Calculated properties

Crystal & Symmetry & System & Method & Theoretical energy band gap [eV] & lab value \\
\hline
orthorhombic B$_5$P$_2$As$_2$Sb & Imm2 & - & HSE06 & 1.13 & - \\
HfS$_2$ & - & sheet, +2% uniaxial strain along the shortest lattice vector, other dimensions fixed & HSEsol & 2.14 & - \\
trigonal AuSbO$_2$ & P3m1 & - & HSE06@PBE & 2.32 & - \\
orthorhombic HgMn$_2$S$_3$ & Imm2 & ferromagnetic & PBE & 0.00 & - \\
orthorhombic Ga$_2$Ni$_2$TaSc & Pmc2$_1$ & - & r2SCAN & 0.00 & - \\
1H-CaAlSi & P-6m2 & +1.5% biaxial strain in the (0001) plane, other dimensions held & PW91 & 0.00 & unstrained CaAlSi (P-6m2): band gap 0 eV (a metal, no gap) \\
tetragonal Na$_2$KPS$_4$ & I$\bar{4}$2m & - & HSE06@PBE & 3.77 & - \\
cubic WLi$_2$O$_4$ & Fd$\bar{3}$m & (001)-plane biaxial strain: -1.2% & optB88-vdW & 4.47 & unstrained WLi2O4 (R-3): optical gap 4.1 eV (direct-transition Tauc fit, Kubelka-Munk Tauc plot) \\